Simulation summary

Q: What does r2SCAN+D3(BJ) give for Sn$_{2}$HfS$_{6}$ in P$\bar{3}$1m (remark: without LO-TO splitting)?
A: The highest Γ-point phonon frequency is 332 cm⁻¹.

When CdP2 (P43212) is measured, the highest zone-centre phonon is 465.7 cm⁻¹ (single crystal, infrared reflectance).
Q: What does r2SCAN+D3(BJ) give for CdP2 in Pna21 (remark: without LO-TO splitting)?
A: The highest Γ-point phonon frequency is 471 cm⁻¹.

Task: estimate the PBEsol result for ordered Ba$_{0.5}$Sr$_{0.5}$NbO$_{3}$ in Fm$\bar{3}$m (under 7.5 GPa) (remark: without LO-TO splitting).
Answer: highest Γ-point phonon frequency 792 cm⁻¹

Q: What does r2SCAN give for KAgGeCl6 in F-43m (remark: without LO-TO splitting)?
A: The highest Γ-point phonon frequency is 333 cm⁻¹.

Task: estimate the MACE-MPA-0 (machine-learned potential) result for SrHfP2O8 in C2/m (remark: without LO-TO splitting).
Answer: highest Γ-point phonon frequency 1152 cm⁻¹

Task: estimate the PBEsol result for Zr$_{2}$PbBa$_{3}$O$_{9}$ in P$\bar{3}$m1 (remark: without LO-TO splitting).
Answer: highest Γ-point phonon frequency 772 cm⁻¹

Task: estimate the PBEsol result for Pd9AlIn2 in Immm (+2.4% biaxial strain in the (001) plane, other dimensions held) (remark: without LO-TO splitting).
Answer: highest Γ-point phonon frequency 225 cm⁻¹

Task: estimate the HSE06 result for GaNi$_{2}$La$_{2}$As in P$\bar{6}$m2 (remark: without LO-TO splitting).
Answer: highest Γ-point phonon frequency 223 cm⁻¹

Task: estimate the GFN1-xTB (tight binding) result for Sn$_{2}$Ge$_{5}$C in Cmm2 (remark: without LO-TO splitting).
Answer: highest Γ-point phonon frequency 430 cm⁻¹

Q: What does HSE06 give for KBr$_{2}$ in C2/m (+4.5% equibiaxial strain in (100), other strain components zero) (remark: without LO-TO splitting)?
A: The highest Γ-point phonon frequency is 193 cm⁻¹.

Q: What does PBEsol give for TiRh3 in Pm-3m (-1.5% uniaxial strain along [001]) (remark: without LO-TO splitting)?
A: The highest Γ-point phonon frequency is 229 cm⁻¹.

Q: What does PBEsol give for In$_{3}$Sc$_{2}$Y in P4/mmm (remark: without LO-TO splitting)?
A: The highest Γ-point phonon frequency is 203 cm⁻¹.